DFT results

MS0 predicts that neutral antisite Te on the Ca sublattice (Te_Ca) in CaY2Te3 in P-3m1 (24-atom cell) has a DOS within ~0.4 eV of EF of 0.357 states/eV per atom.
DFT (PBEsol) predicts that In2Al5GaSb2As6 in Fmm2 has a formation energy from the elements of -0.3 eV atom⁻¹.
PBEsol+DMFT predicts that Cr replacing vanadium (Cr_V) in Cs2VF6 in Fm-3m (1 in 4) has a largest local d moment surviving at long times in the paramagnet of 2.913 μ_B and a highest instantaneous on-site magnetic moment of the d electrons of 3.033 μ_B.
DFT (r2SCAN) gives boron replacing zinc in AlPSZn in R3m, no. 160 (1 out of 16) (remark: doubtful) a substitution energy of 3.8 eV.
In the lab, undoped MgSiP2 (chalcopyrite, I-42d) shows a band gap of 2.34 eV (UV-vis-NIR transmittance). MVS predicts that Sb replacing Si (Sb_Si) in chalcopyrite magnesium silicon phosphide in I-42d (1 in 16) has a calculated largest spacing between adjacent energy levels near the Fermi level of 1.819 eV and a calculated E_LUMO − E_HOMO of 0.000 eV.
DFT (r2SCAN) predicts that Rb4KI5 in I4/mmm has a hole effective mass (harmonic mean over directions) of 1.284 mₑ.
HSE06+D3(BJ) predicts that SbAt3 in R-3 has a calculated minimum direct band gap of 1.940 eV and a hole effective mass (harmonic mean over directions) of 0.725 mₑ.
PET-OMAD-S (machine-learned potential) predicts that La4TeSe2S5 in P1 has a bulk modulus B0 of 51 GPa.
HSE06+D3 predicts that Nb2Mo2O11 in R-3m has a calculated minimum direct band gap of 3.620 eV.
HISS+SOC gives a CaLaAgTe3(010) slab in P2_1/m (6.5 Å film) a calculated band gap of 1.4 eV.
AM05 predicts that MgS (magnesium sulfide) in Cm has a hole effective mass (harmonic mean over directions) of 0.759 mₑ.
DFT (PBEsol) gives a CaCuBi(10-10) slab in P6_3mc (8.0 Å film) an electron affinity χ of 3.8 eV.
SG4 gives Sc2Cu3 in I4/mmm a volume of 16 Å^3/atom.
rev-vdW-DF2 gives Sr3STeSe in P2/m a calculated band gap of 1.9 eV.
GLLB-SC gives ScAlCl6 in R3 a calculated minimum direct band gap of 6.660 eV.
As measured, Mg0.25Zn0.75O (alloy, wurtzite, P63mc) has a band gap of 3.8 eV (film, 300 K, optical absorption). HSE12s predicts that the (110) surface of MgZn3O4 in Cmcm (11.0 Å film) has a calculated band gap of 3.6 eV.